Within AM05, wurtzite zinc monoxide (#186) is found to have a lattice parameter a of 3.236 Å and a length of lattice vector c of 5.222 Å. When it is measured, a = 3.25, c = 5.206 Å. Within HSE06, CsHoZnTe3 (Cmcm) (on the r2SCAN+rVV10 structure) (remark: 4f levels left out) is found to have a calculated bandgap energy of 2.1 eV. Experimentally, it has a band gap of 2.12 eV (orthorhombic, approximate). Within optB86b-vdW, K2Cd(CN)4 (Fd-3m) is found to have an incompressibility of 17 GPa. xenotime yttrium(III) phosphate was studied in HSE06 (remark: the highest of several in any direction), where its ωLO(q → 0) equals 1202 cm⁻¹. Na2CdGe2Se6 (Cc) was studied in r2SCAN+rVV10, where its formation energy equals -0.7 eV/atom. ThBa3Se7 (#44) was studied in r2SCAN0, where its calculated smallest direct gap equals 2.80 eV. Within rVV10, MnP-type nickel monosilicide is found to have a mean atomic volume of 12 Å³ per atom. Experimentally, NiSi (Pnma) has a volume of 12.15 Å³/atom (diffraction). Within r2SCAN+D4, antifluorite Mg2Ge (Fm-3m) is found to have a static dielectric constant κ of 19. Experimentally, it has a static permittivity of 21.7. Within r2SCAN+rVV10 with independent particles and HSE06's gap, where absorption reaches 1 per μm, SnBa2CsS4Cl (#14) (lattice parameters and atomic positions from r2SCAN+rVV10) is found to have a calculated optical (excitonic) gap of 3.78 eV. When SnBa2CsS4Cl (α, monoclinic) is measured, the band gap is 2.6 eV. Within B3LYP, RbPb2Br5 (I4/mcm) is found to have a lattice parameter a of 8.764 Å and a length of lattice vector c of 15.687 Å. In the lab, RbPb2Br5 (I4/mcm) shows a = 8.445, c = 14.593 Å (tetragonal (NH4)Pb2Br5 type, 300 K, synchrotron X-ray powder diffraction). chalcopyrite silver indium ditelluride (lattice parameters and atomic positions from r2SCAN+rVV10) was studied in r2SCAN0, where its calculated bandgap energy equals 1.8 eV. In the lab, it shows a band gap of 1.03 eV. Within HSE06, CoSn-type PbRh is found to have a lattice parameter a of 5.679 Å and a length of lattice vector c of 4.440 Å. As measured, it has a = 5.678, c = 4.428 Å (diffraction). Within vdW-DF2, tongbaite (trichromium dicarbide) is found to have a shear modulus of a randomly oriented polycrystal of 136 GPa, a polycrystalline Young's modulus E of 349 GPa, an isotropic Poisson's ratio of 0.285, a single-crystal elastic constant C11 of 386 GPa, a single-crystal elastic constant C12 of 181 GPa and a single-crystal elastic constant C13 of 212 GPa. When it is measured, the shear modulus is 182 GPa (polycrystal, ultrasonic interferometry), the Young's modulus is 400 GPa and the Poisson's ratio is 0.28. reedmergnerite (NaSi3BO8) was studied in PBE, Reuss's bound, as under hydrostatic pressure, where its incompressibility equals 62 GPa. In experiments on NaSi3BO8 (P-1), the bulk modulus is 69.8 GPa (triclinic feldspar, B ordered in T1o, single crystal, 300 K, high-pressure single-crystal X-ray diffraction). Within BEEF-vdW, Y-124 (Y-124) is found to have a m_spin(Cu) of 0.00 μ_B. Within HSE06+D3, hexagonal yttrium monoaluminate (#194) is found to have a formation energy of -3.5 eV/atom. Experimentally, YAlO3 (perovskite, Pnma) has a formation enthalpy of -1813.4 kJ/mol (298 K). cubic cobalt diselenide (#205) was studied in PBE, where its longitudinal elastic wave velocity equals 5.08 km s⁻¹, its transverse sound velocity equals 2.99 km s⁻¹ and its T_Debye equals 386 K. Experiment gives CoSe2 (Pa-3) a Debye temperature of 345 K (calorimetric, low-temperature specific heat). Within LDA, yttrium vanadate (#141) is found to have a calculated bandgap energy of 2.9 eV. Experimentally, it has a band gap of 3.8 eV (zircon, single crystal, optical absorption and reflectance). Within r2SCAN+rVV10, wurtzite beryllium monoxide (#186) is found to have a lattice parameter a of 2.687 Å and a length of lattice vector c of 4.364 Å. In experiments on BeO (P63mc), a = 2.7, c = 4.39 Å (hexagonal). wurtzite magnesium telluride was studied in r2SCAN, corrected for spin-orbit coupling, where its calculated smallest direct gap equals 2.90 eV. Experiment gives it a band gap of 3.49 eV (β, wurtzite, direct). bismuth tellurium chloride (#186) was studied in BLYP (remark: it relaxed far from the starting structure), where its lattice parameter a equals 4.431 Å and its length of lattice vector c equals 18.996 Å. Measurements on it find a = 4.241 Å. Within RPBE, cotunnite-type tin dichloride (#62) (remark: it relaxed far from the starting structure) is found to have a mean atomic volume of 42 Å³ per atom. When it is measured, the volume is 26.49 Å³/atom (diffraction). Within r2SCANh, orthorhombic lanthanum iron oxide (#62) is found to have a m_spin(Fe) of 3.92 μ_B. As measured, it has an ordered moment of 4.4 μB (orthorhombic perovskite, for Fe, neutron diffraction). Within PBE, C14 HfMn2 (P63/mmc) is found to have a formation energy of -0.2 eV/atom. In the lab, it shows a formation enthalpy of -60.9 kJ/mol, or -0.2104 eV/atom (powder, high-temperature direct synthesis calorimetry).